DFT results

* hexagonal KPb2C2O6F (No. 194): r2SCAN+rVV10 volume 13.8 Å³/atom; vs observed: volume = 14.12 Å³/atom (296 K, diffraction)
* tetragonal ordered Sc2Te0.75S0.25 (No. 107): DFT-r2SCAN volume 25.0 Å³/atom
* Cu2GeTe3 (Cm): BEEF-vdW volume 28.5 Å³/atom
* MoO2Cl2 (Pmc21): r2SCAN+rVV10 volume 23.9 Å³/atom
* trigonal BaMgInGa3 (No. 156): DFT-PBEsol volume 24.0 Å³/atom
* orthorhombic MgB4 (magnesium tetraboride) (No. 62): DFT-PBEsol volume 8.8 Å³/atom; vs observed: volume = 9.04 Å³/atom (diffraction)
* monoclinic ZrU3S4Se4 (No. 6): DFT-r2SCAN volume 21.6 Å³/atom
* tetragonal Rh8Cu (No. 139): r2SCAN+D3(BJ) volume 13.4 Å³/atom
* RuRhCo (I4mm): DFT-PBEsol volume 12.4 Å³/atom
* Ca4MgTeS4 (Immm): mBEEF volume 24.2 Å³/atom
* InGaS3 (Cc): TPSS volume 25.6 Å³/atom
* orthorhombic La2Lu4IrTe2 (No. 38): DFT-HSE06 volume 28.1 Å³/atom
* Zr3MoZn2 (Cmmm): AM05 volume 17.9 Å³/atom
* tetragonal Sr2MgAg (No. 123): DFT-r2SCAN volume 33.1 Å³/atom
* GaAl4AsSb4 (Imm2): r2SCAN+rVV10 volume 27.7 Å³/atom
* L12 AuAg3 (Pm-3m): DFT-PBEsol volume 16.7 Å³/atom
* triclinic ordered In0.25Al0.25Ga0.5P0.5Sb0.5 (No. 1): PET-OMAD-S (machine-learned potential) volume 25.2 Å³/atom
* hexagonal TiCrAlC (No. 187): DFT-r2SCAN volume 12.3 Å³/atom
* YLuO3 (R3c): DFT-HSE06 volume 14.1 Å³/atom
* tetragonal Y3Ru2Ni (No. 123): DFT-HSE06 volume 19.3 Å³/atom
* monoclinic Mg2La3In4 (No. 12): PET-OMAD-S (machine-learned potential) volume 26.9 Å³/atom
* tetragonal LiCu4Zn4 (No. 139): DFT-r2SCAN volume 12.5 Å³/atom
* monoclinic ordered Hf0.5Ti0.5S2 (No. 4): DFT-r2SCAN volume 19.0 Å³/atom
* FeBi2HfO6 (P21/c): PET-OMat-S (machine-learned potential) volume 13.5 Å³/atom